Calculated properties

## ordered Sn0.2Si0.8C [R3m]
PET-OMAD-S+D3(BJ) (machine-learned potential) results
atomic volume: 11 Å³ per atom

## Cu2CoSnSe4 [C2], +1% biaxial strain in the (001) plane
SevenNet-0 (machine-learned potential) results
atomic volume: 23 Å³ per atom
experimental value: unstrained Cu2CoSnSe4 (I-42m): volume = 22.72 Å³/atom (diffraction)

## Ga2AlSb3 [Imm2]
PET-MAD-S 1.6+D3(BJ) (machine-learned potential) results
remark: without LO-TO splitting
highest-frequency Γ mode without LO–TO splitting: 321 cm⁻¹

## Bi2S3, sheet, +1.2% equibiaxial in-plane strain
PBEsol results
remark: without LO-TO splitting
highest-frequency Γ mode without LO–TO splitting: 256 cm⁻¹

## BiSe [P63/mmc], in the InSe lattice
PBEsol results
remark: doubtful
average DOS within approximately ±0.2 eV of the Fermi level: 0.519 states/eV per atom
mean Fermi velocity ⟨v_F⟩: 7.126 10⁵ m/s

## Na2Zn2CSe [P4mm], +3% uniaxial strain along [110]
HSE06@PBE results
calculated minimum vertical band gap: 1.225 eV

## CaSc2Si2O8 [P-3c1], -2.4% biaxial strain in the (0001) plane
HSE06 results
calculated band-gap energy: 6.3 eV

## CdHg4ZnS6 [Cm]
HSE03 results
calculated minimum vertical band gap: 0.896 eV

## TiV3O8 [Cmmm]
PBE results
density: 4.490 g cm⁻³
mean nearest-neighbour distance: 1.920 Å

## SrZn2Sb2 [P-3m1], uniaxially strained by -3% along [11-20]
r2SCAN results
average DOS within approximately ±0.2 eV of the Fermi level: 0.014 states/eV per atom
elastic strain energy: 6.525 meV per atom
uniaxial stress σ (positive in tension): -2.650 GPa

## Li2NiCuO4 [P2/m]
r2SCAN results
average DOS within approximately ±0.2 eV of the Fermi level: 0.141 states/eV per atom

## InGa2N3 [I-4m2], biaxially strained by +2% in the (001) plane
CHGNet 0.3.0 (machine-learned potential) results
lowest optical-branch frequency at the BZ center (negative for an imaginary mode): 94.34 cm⁻¹

## TaRu3 [Pm-3m], +1.5% uniaxial strain along [110]
LAK results
average DOS within approximately ±0.2 eV of the Fermi level: 1.116 states/eV per atom
mean Fermi velocity ⟨v_F⟩: 4.748 10⁵ m/s

## In3Ga3N4Sb2 [Cm], -1.5% biaxial strain in the (100) plane
MACE-MPA-0 (machine-learned potential) results
atomic volume: 18 Å³ per atom

## MnAu [Pm-3m]
PBE results
remark: not the ground state
average DOS within approximately ±0.2 eV of the Fermi level: 0.570 states/eV per atom
mean Fermi velocity ⟨v_F⟩: 6.623 10⁵ m/s
spin polarization around the Fermi energy: -45.69 %
largest local spin magnetic moment μ_spin: 3.932 Bohr magnetons
experimental value: MnAu (body-centred tetragonal, c/a < 1, P4/mmm): ordered moment = 4.2 μB (for Mn)

## Ga3B3N4P2 [P3m1], on the lattice of Al3B3N4P2
vdW-DF-cx results
average DOS within approximately ±0.4 eV of the Fermi level: 0.237 states/eV per atom